r2SCAN-L gives hcp nickel (P6_3/mmc) (+1.5% [0001] uniaxial strain) a density of states within about 0.2 eV of the Fermi level of 1.726 states/eV per atom, a mean Fermi velocity of 2.432 10⁵ m/s, a spin polarisation near the Fermi level of -81.25 %, a largest spin moment on one atom of 0.671 μB, an energy relative to the unstrained cell of 2.799 meV/atom and a uniaxial stress, positive in tension of 4.262 GPa. Measurements on unstrained Ni (Fm-3m) find an ordered moment of 0.6 μB (for Ni, reduced to saturation at 0 K).
PBEsol predicts that Rh3Zn (Imm2) (under biaxial strain of +1.5% in the (100) plane) has a density of states within about 0.2 eV of the Fermi level of 0.737 states/eV per atom, a mean Fermi velocity of 3.990 10⁵ m/s, an energy relative to the unstrained cell of 8.259 meV/atom and a mean in-plane stress, positive in tension of 6.707 GPa.
vdW-DF gives Ti2Pt3 (Cmcm) (on the lattice of Ti2Ni3) a density of states within about 0.2 eV of the Fermi level of 0.726 states/eV per atom.
r2SCAN predicts that ZrCo2Sb2 (P-3m1) has a density of states within about 0.2 eV of the Fermi level of 0.696 states/eV per atom.
HSEsol predicts that AlScPt2Ga2 (P-3m1) has a density of states within about 0.2 eV of the Fermi level of 0.311 states/eV per atom.
PBEsol predicts that VW8 (I4/mmm) has a density of states within about 0.2 eV of the Fermi level of 0.409 states/eV per atom.
LDA predicts that UPtGa5 (P4/mmm) has a density of states within about 0.2 eV of the Fermi level of 0.899 states/eV per atom and a spin polarisation near the Fermi level of 44.60 %.
HSE06 predicts that ordered Ge1.5Si0.5C (P1) (5 GPa) has a density of states within about 0.2 eV of the Fermi level of 0.032 states/eV per atom.
r2SCAN predicts that Fe4Pd4Ni (I4/mmm) has a density of states within about 0.2 eV of the Fermi level of 0.871 states/eV per atom, a spin polarisation near the Fermi level of -71.38 % and a largest spin moment on one atom of 3.119 μB.
HSE06 gives V2Al (I4/mmm) a density of states within about 0.2 eV of the Fermi level of 0.492 states/eV per atom, a mean Fermi velocity of 4.589 10⁵ m/s, a shear modulus (Hill average) of 104.2 GPa, a Young's modulus (Hill average) of 258.5 GPa, an elastic constant C11 of 277.8 GPa and an elastic constant C12 of 145.9 GPa.
PBEsol gives Nb4Co (Ibam) (on the lattice of Zr4Co) a density of states within about 0.2 eV of the Fermi level of 1.380 states/eV per atom.
r2SCAN+rVV10 predicts that Ag2CuSn2 (I4mm) has a density of states within about 0.2 eV of the Fermi level of 0.313 states/eV per atom.